- FeB-type TiSi (Pnma), +1.6% biaxial strain in the (100) plane: PET-MAD-S 1.6 (machine-learned potential) cell volume per atom 15 Å^3/atom
- Cd3Al2Se6 (R3, no. 146): PBEsol cell volume per atom 27 Å^3/atom
- CsKH2S2 (Pm, no. 6), +1% (100) biaxial strain: PET-OMat-S (machine-learned potential) cell volume per atom 29 Å^3/atom
- hexagonal zirconium(II) oxide (P-62m, no. 189): PBEsol cell volume per atom 13 Å^3/atom [experimental value: ZrO (Fm-3m): volume 12.33 Å³/atom (diffraction)]